O2Si (space group Cmc21), neutral argon interstitial (Ar_{i}), 24 atoms/cell | hybrid DFT (HSE06) | calculated maximum bandgap in the neighbourhood of the Fermi energy: 7.479 eV | calculated E_gap (HOMO-LUMO): 7.479 eV; vs lab value: undoped O2Si (phase not stated): band gap = 9.1 eV (298 K)
double perovskite AgAuCl6Cs2 (space group I4/mmm), iodine substituting for chlorine (I_{Cl}) (next to 1 Ag), substituted fraction x = 1/24 | hybrid DFT (HSE06) | calculated maximum bandgap in the neighbourhood of the Fermi energy: 1.994 eV | calculated E_gap (HOMO-LUMO): 1.372 eV
AlF6Na3 (space group P21/c), silicon substituting for aluminum (Si_{Al}), substituted fraction x = 1/4 | DFT (PBEsol) | calculated maximum bandgap in the neighbourhood of the Fermi energy: 6.381 eV | calculated E_gap (HOMO-LUMO): 0.000 eV
galena (PbS) | r2SCAN+rVV10 | calculated maximum bandgap in the neighbourhood of the Fermi energy: 0.586 eV | calculated E_gap (HOMO-LUMO): 0.586 eV; vs lab value: band gap = 0.4 eV (bulk)
Ba2BiLi2Sb (space group P-6m2), arsenic substituting for bismuth (As_{Bi}), substituted fraction x = 1/4 | hybrid DFT (HSE06) | calculated maximum bandgap in the neighbourhood of the Fermi energy: 1.212 eV | calculated E_gap (HOMO-LUMO): 1.212 eV
Cd5MgTe6 (space group R3), neutral vacancy on the cadmium sublattice (V_{Cd}) (site 3 of 3), 24 atoms/cell | hybrid DFT (HSE06) (remark: doubtful: the moment doesn't fit the electron count, so bands are partly filled on this k-mesh) | calculated maximum bandgap in the neighbourhood of the Fermi energy: 1.482 eV | calculated E_gap (HOMO-LUMO): 0.000 eV | net magnetic moment of the simulation cell (spin only): 0.750 Bohr magnetons | largest atomic spin magnetic moment: 0.244 Bohr magnetons
In2N3Sc (space group Immm), neutral vacancy on the indium sublattice (V_{In}), 30 atoms/cell | MS-B86bl | calculated maximum bandgap in the neighbourhood of the Fermi energy: 0.810 eV | calculated E_gap (HOMO-LUMO): 0.000 eV
ilmenite-type ZnSnO3 (space group R-3) | revPBE0 | calculated maximum bandgap in the neighbourhood of the Fermi energy: 4.111 eV | calculated E_gap (HOMO-LUMO): 4.111 eV; vs lab value: band gap = 3.7 eV (powder, optical absorption)
As3CaSrZn2 (space group P-1), neutral vacancy on the calcium sublattice (V_{Ca}), 28 atoms/cell | hybrid DFT (HSE06) | calculated maximum bandgap in the neighbourhood of the Fermi energy: 0.786 eV | calculated E_gap (HOMO-LUMO): 0.000 eV
AsGa2In2P3 (space group P1), neutral indium on the gallium site (In_{Ga}) (site 4 of 4), 32 atoms/cell | hybrid DFT (HSE06) | calculated maximum bandgap in the neighbourhood of the Fermi energy: 1.243 eV | calculated E_gap (HOMO-LUMO): 1.243 eV
InGa4N5 (space group Cm), neutral H interstitial, 30-atom cell | hybrid DFT (HSE06) | calculated maximum bandgap in the neighbourhood of the Fermi energy: 2.074 eV | calculated E_gap (HOMO-LUMO): 0.000 eV; vs lab value: In0.20Ga0.80N (alloy, P63mc): band gap = 2.4 eV (film, 298 K, n-type, corrected for Fermi energy using interpolated electron mass, resonant Raman scattering)
Pt2SSe2Te (space group P21), phosphorus substituting for selenium (P_{Se}) (next to 2 Pt and 1 Te), 6.25% P doping | revPBE0 (remark: doubtful) | calculated maximum bandgap in the neighbourhood of the Fermi energy: 1.163 eV